DFT results

r2SCAN+D4 predicts that AlTeBr3Cl4 [R3m] has an atomic volume of 35 Å3/atom.
r2SCAN predicts that Na2BeCl4 [Pc] has a high-frequency relative permittivity of 2.41, a lowest optical phonon frequency ω$_{opt}$(Γ) of 47 cm-1 and an ω$_{max}$(Γ) with LO–TO splitting of 615 cm-1.
PBEsol predicts that Nb$_2$Au [P4/nmm] has an atomic volume of 17 Å3/atom.
HSE06 predicts that LiRaF$_3$ [Pm$\bar{3}$m] (remark: without LO-TO splitting) has a highest-frequency Γ mode without LO–TO splitting of 333 cm-1.
r2SCAN gives CaNbO$_3$(OH) [P2$_1$] a largest squared coupling factor of the longitudinal thickness mode of 19.2 %, a maximum longitudinal piezoelectric strain coefficient of 34.0 pC/N, a maximum longitudinal piezoelectric stress coefficient of 3.44 C m⁻², a maximum effective transverse piezoelectric coefficient e$_{31}$,f of 3.98 C m⁻², a maximum piezoelectric voltage constant g$_{33}$ of 78.8 mV m/N and a largest ratio of the squared effective piezoelectric coefficient e$_{31}$,f to the absolute permittivity of 46.1 GPa.
DD-r2SCANH with spin-orbit coupling predicts that CaCl2-type PtO$_2$ has a calculated VBM–CBM gap of 1.4 eV. Experimentally, PtO2 (P-3m1) has a band gap of 1.3 eV (film, optical).
r2SCAN gives CoB [Pnma] a ρ of 7.67 g/cm^3, a formation energy with respect to competing phases of -134 meV/atom, a crystal binding energy relative to isolated atoms of 5.75 eV/atom and an electronic density of states at the Fermi level N(E$_F$) of 0.11 per eV per atom. In experiments on it, the density is 7.25 g/cm³ (orthorhombic).
r2SCAN+rVV10 predicts that SrSbIF$_5$ [P2$_1$/c] has a formation energy per atom of -2.8 eV/atom.
r2SCAN+rVV10 predicts that Li$_2$MgSnTe$_4$ [I$\bar{4}$] has an atomic volume of 33 Å3/atom.
a calculation of effective masses (r2SCAN on HSE06's structure, without spin-orbit coupling) gives chalcopyrite BeSiAs2 [I-42d] an avg. m$_h$* of 0.36 mₑ, an electron DOS mass of 1.03 mₑ, a m*$_e$ along the lightest axis of 0.30 mₑ, an electron effective mass in the heaviest direction of 0.37 mₑ, an energy separation to the next conduction band at the CBM of 0.22 eV and a valence-band DOS effective mass of 1.09 mₑ.
PBEsol, of the electrons alone, at long wavelengths gives rutile TiO$_2$ a refractive index of 2.808 and a birefringence of 0.253. Experiment gives TiO2 (P42/mnm) a refractive index of 2.903 (rutile, at 589 nm, higher of two principal indices) and a size of the birefringence of 0.287 (rutile, visible).
HSE06 gives elpasolite Cs2NaBiF6 [Fm-3m] a magnetic moment of 0.0 Bohr magnetons per atom.
r2SCAN gives PaWBeB [P2$_1$2$_1$2$_1$] (species: O2) an energy released on O$_2$ uptake of 11.50 eV per molecule and a first-step O$_2$ uptake by mass of 3.7 %.
r2SCAN predicts that Na2Ta2O5F2 [I41md] has a magnetic moment of 0.0 Bohr magnetons per atom.
PBEsol gives Mg$_2$NiPd [Fm$\bar{3}$m] (wavelength: 633, thickness: 10) a volume-normalized absorption cross-section of a small spherical particle in water, averaged over λ = 700–1350 nm of 5.3 μm² per μm³ and a ⟨ε$_2$^inter⟩ (λ = 800–2500 nm) of 15.9.
the Bethe-Salpeter equation (on r2SCAN's bands) gives scheelite-type LuAsO$_4$ a BSE-calculated electron–hole binding energy of the lowest-lying spin-singlet exciton of 0.473 eV, a first bright exciton energy above S$_1$ of 0.000 meV, a total oscillator strength of the lowest bright exciton of 1.80 per nm³, an oscillator strength of the first bright exciton along its strongest polarization direction of 2.7 per nm³ and an exciton singlet–triplet splitting of 255.2 meV.